In experiments on CuCl2 (C2/m), the ordered moment is 0.5 μB (monoclinic layered, for Cu, 2 K, neutron powder diffraction). RPBE predicts that tolbachite (cupric chloride) (C2/m, monoclinic) has a local spin moment on Cu of 0.49 μ_B.
Measurements on Co4Nb2O9 (P-3c1) find a volume of 10.96 Å³/atom (diffraction). HSEsol gives Co4Nb2O9 (P-3c1) a mean atomic volume of 11 Å3/atom.
HSE06 predicts that Sc2Al (P6_3/mmc, hexagonal) has a formation energy per atom of -0.4 eV/atom.
As measured, BaS (Fm-3m) has a formation enthalpy of -464 kJ/mol (298 K). PET-OMat (a learned potential that was trained on PBE), at its own relaxed structure and not DFT's predicts that rock-salt BaS (Fm-3m) has a formation energy per atom of -2.1 eV/atom.
As measured, Tl2SeO4 (Pnma) has a volume of 18.84 Å³/atom (291 K, diffraction). HSEsol predicts that Tl2SeO4 (Pnma) (remark: it relaxed far from the starting structure) has a mean atomic volume of 19 Å3/atom.
In the lab, HgGa2S4 (I-4) shows a smallest direct gap of 2.84 eV (thiogallate, 300 K, optical). B3LYP predicts that defect chalcopyrite HgGa2S4 (I-4) has a calculated Eg (direct) of 2.69 eV.
As measured, Bi2Ge3O9 (P63/m) has a = 7.006, c = 9.786 Å (diffraction). BEEF-vdW gives Bi2Ge3O9 (P6_3/m, hexagonal) a lattice parameter a of 7.156 angstrom and a lattice parameter c of 10.203 angstrom.
Experimentally, LaSb (Fm-3m) has a volume of 33.93 Å³/atom (diffraction). revPBE+D3 gives rock-salt lanthanum antimonide a mean atomic volume of 33 Å3/atom.
evGW0 gives zinc-blende beryllium sulphide (at the r2SCAN geometry) a calculated Eg (direct) of 7.78 eV.
When YIr2 (Fd-3m) is measured, a = 7.526 Å (MgCu2 type (C15)). vdW-DF3-opt2 gives cubic Laves phase YIr2 a lattice parameter a of 7.534 angstrom.
r²SCAN-L gives uranium trisilicide (Pm-3m, cubic) a total magnetic moment per atom of 0.0 Bohr magnetons per atom.
In experiments on HgSe (F-43m), the shear modulus is 14.8 GPa (isotropic average of measured elastic constants), the Poisson's ratio is 0.361 (isotropic average of measured elastic constants), the C11 is 62.2 GPa (zinc blende, 292 K, ultrasound) and the C12 is 44 GPa (cubic). revPBE+D3 gives tiemannite (mercuric selenide) a G (polycrystalline average) of 10.8 GPa, an orientation-averaged Young's modulus of 30.2 GPa, an aggregate Poisson's ratio of 0.397, an elastic stiffness constant C11 of 55.8 GPa, an elastic stiffness constant C12 of 45.5 GPa and an elastic stiffness constant C13 of 45.5 GPa.
In experiments on YbCd6 (I23), the volume is 22.76 Å³/atom (diffraction). PBE+D3 predicts that YbCd6 (I23, cubic) has a mean atomic volume of 22 Å3/atom.
optB86b-vdW predicts that Mn5Si3-type Y5Si3 has a mean atomic volume of 24 Å3/atom.
In the lab, CsPbI3 (Pnma) shows a formation enthalpy of -538.9 kJ/mol (solution calorimetry in DMSO). r2SCAN gives black orthorhombic caesium lead iodide a formation energy per atom of -1.2 eV/atom.
PBEsol gives CuSiO3·H2O (R-3, rhombohedral) a K0 of 93 GPa.
In the lab, Ti5Si3 (P63/mcm) shows a bulk modulus of 140 GPa (single crystal, Hill average of elastic constants measured by resonance). LAK gives pentatitanium trisilicide (P6_3/mcm, hexagonal) a K0 of 150 GPa.
AM05 predicts that NH4Cl (P-43m) has a G (polycrystalline average) of 12.4 GPa, an orientation-averaged Young's modulus of 31.5 GPa, an aggregate Poisson's ratio of 0.270, an elastic stiffness constant C11 of 43.5 GPa, an elastic stiffness constant C12 of 12.5 GPa and an elastic stiffness constant C13 of 12.5 GPa.
PBEsol gives CeSi (Pnma) a formation energy per atom of -0.6 eV/atom.
In experiments on NiS (B8, P63/mmc), the ordered moment is 1.5 μB (for Ni, 0 K). PBE0 predicts that β-nickel monosulfide has a local spin moment on Ni of 1.20 μ_B.
As measured, CsCl (Pm-3m) has a highest zone-centre phonon of 101 cm⁻¹ (film, far-infrared transmission). BLYP gives B2 cesium chloride (remark: without LO-TO splitting) a highest-frequency Γ mode without LO–TO splitting of 60 cm^-1.
RPBE predicts that spinel mercury chromium selenide has a mean atomic volume of 24 Å3/atom.
HSE06 gives orthorhombic iron diselenide a G (polycrystalline average) of 98.8 GPa, an orientation-averaged Young's modulus of 227 GPa, an aggregate Poisson's ratio of 0.150, an elastic stiffness constant C11 of 250 GPa, an elastic stiffness constant C12 of 31.2 GPa and an elastic stiffness constant C13 of 62.4 GPa.
In the lab, MnWO4 (P2/c) shows a formation enthalpy of -315.52 kcal/mol, or -2.2804 eV/atom (298 K, derived using literature thermochemical data, hydrogen reduction equilibrium). BLYP gives MnWO4 (P2/c) a formation energy per atom of -2.1 eV/atom.